1. Hg$_4$Zn$_2$S$_3$Te$_3$ in P3m1, at 3 GPa: r2SCAN meta-GGA volume per atom 27 Å3/atom
2. palmierite-type Ba$_3$V$_2$O$_8$: HSE06 hybrid DFT volume per atom 16 Å3/atom; vs measured: volume 15.70 Å³/atom (diffraction)
3. B$_8$P$_6$SbAs in Amm2, -1.2% uniaxial strain along [001]: HSE06 hybrid DFT volume per atom 12 Å3/atom
4. Pt$_3$Cu$_4$ in R3m, at 6 GPa: DFT (PBEsol) volume per atom 13 Å3/atom
5. VMo$_8$ in I4/mmm: BEEF-vdW volume per atom 16 Å3/atom
6. InSbF$_6$ in C2/m, -1.5% uniaxial strain along [100]: r2SCAN meta-GGA volume per atom 18 Å3/atom
7. HfTaW$_2$Si$_4$ in Pmmm: r²SCAN+SOC volume per atom 15 Å3/atom
8. Na$_5$Co$_2$S$_4$Br in I4mm: PET-OMat-S (machine-learned potential) volume per atom 22 Å3/atom
9. MnIrBi$_3$ in Cmmm: r2SCAN meta-GGA volume per atom 26 Å3/atom
10. IrCu$_3$Al$_3$ in R3m: r2SCAN meta-GGA volume per atom 13 Å3/atom
11. C$_{10}$H$_{10}$Cl$_2$CdN$_6$O$_2$ in P$\bar{1}$, at 3 GPa: PET-OMat-S+D3(BJ) (machine-learned potential) volume per atom 10 Å3/atom
12. CTe$_2$ in Cmce, at 3 GPa: rVV10 volume per atom 27 Å3/atom